Simulation summary

open-framework Si (Si24) by GFN1-xTB (tight binding) => longitudinal wave velocity of the polycrystalline aggregate 7.688 km s⁻¹, shear sound speed (polycrystalline) 4.119 km s⁻¹, Debye temperature (elastic) 476.6 K; vs measured: Si (Fd-3m): longitudinal speed of sound = 8.43 km/s (approximate), transverse speed of sound = 5.32 km/s (298 K, quasi-isotropic); Si (diamond, Fd-3m): Debye temperature = 645 K (300 K)
Hg4 Se3 Te1 [P4̄3m], +3% biaxial (001) strain at constant perpendicular cell length by DFT-PBE => total energy per atom referenced to zero strain 14.32 meV atom⁻¹, mean in-plane stress (negative in compression) 2.196 GPa
beta-CuCl, +1% biaxial strain parallel to (0001) by GFN1-xTB (tight binding) (remark: without LO-TO splitting) => highest Γ-point phonon frequency 253 cm^-1; vs measured: unstrained CuCl (F-43m): highest zone-centre phonon = 166 cm⁻¹ (4.2 K, inelastic neutron scattering)
Cl2 Ge1 Sb2 Si1 [Pmm2], lattice parameters set to GeSiBi₂Cl₂ values by PBE+D3(BJ) => density of electronic states g(E) within roughly 0.2 eV on either side of the Fermi level 0.379 states/eV per atom
Ga3V3As8 [P-6] by SevenNet-0 (machine-learned potential) => volume per atom 25.1 Å³ per atom
Ge1 Sn1 [Pmma] by PET-OMAD-S (machine-learned potential) => minimum optical phonon frequency ω_min at the Γ point (imaginary modes negative) 46.92 cm^-1
As2 In3 Sb1 [Cm] by SevenNet-0 (machine-learned potential) => bulk modulus K 40 GPa
RbTlTe [Pnma] by DFT-HSE06 => computed E_gap 1.74 eV
Mn2P [P-62m], spins ferromagnetic by WC (remark: doubtful: the average over energy may be far from the value at the Fermi level itself, and can even change the other way) => density of electronic states g(E) within roughly 0.2 eV on either side of the Fermi level 0.919 states/eV per atom
Cu2InAlSe4 [P-3m1] by SevenNet-l3i5 (machine-learned potential) => bulk modulus K 52 GPa
Ga1 O6 Sr2 Ta1 [I4/m], -0.5% biaxial strain parallel to (001) by HSE06@PBE => computed lowest direct bandgap 5.940 eV
Pb1 V3 [Pm3̄n], lattice parameters set to V₃Ge values by DFT-r2SCAN => mean distance to the closest neighbouring atom 2.440 Å, mean distance d_avg of the 12 nearest atoms from the Pb site 2.650 Å
Fe2 Sb1 [P4/nmm] by vdW-DF-cx => net magnetization 1.61 μ_B/atom
Au2 O3 [Fdd2], at 6 GPa by PET-OMat-S (machine-learned potential) => volume per atom 12.9 Å³ per atom; vs measured: Au2 O3 (Fdd2) at ambient pressure: volume = 12.95 Å³/atom (diffraction)
Ge1 O8 Sn3 [C2/m], -4.5% strain applied along the [100] axis by DFT-PBEsol => effective mass of electrons 0.18 m_0
Mo1 O4 W1, atomically thin sheet by DFT-PBE => electron affinity χ 5.31 eV
2H-SiGe, +2.4% biaxial strain parallel to (0001) by DFT-r2SCAN => computed lowest direct bandgap 0.345 eV
Mo1 Se2, atomically thin sheet by rSCAN => ionization potential 5.60 eV
Ba1 Li2 Se4 Sn1 [P4̄2₁m] by DFT-PBE => density of electronic states g(E) within roughly 0.4 eV on either side of the Fermi level 0.418 states/eV per atom, total-energy difference E − E(ordered I4̄2m) 244.8 meV atom⁻¹
alumotantite (AlTaO₄), -0.5% biaxial strain parallel to (001) by PET-MAD-S 1.6 (machine-learned potential) => volume per atom 10.0 Å³ per atom; vs measured: unstrained AlTaO4 (Pbcn): volume = 10.06 Å³/atom (diffraction)
TlGaSSe [P-6m2] by DFT-r2SCAN (remark: doubtful: so small a gap may close between the k-points) => computed E_gap 0.06 eV
Ge1 Si1 Ti2 [Pmmm] by DFT-PBE => ΔEf -0.48 eV/atom
Ge1 Nb3 Ni3 Si2 Sn1 [Pm] by DFT-r2SCAN => volume per atom 15.6 Å³ per atom
Mg6 O7 Zn1 [R3̄m] by DFT-PBEsol => lattice parameter a 2.985 Å, c-axis length 51.11 Å, density 4.083 g/cm³, mean distance to the closest neighbouring atom 2.105 Å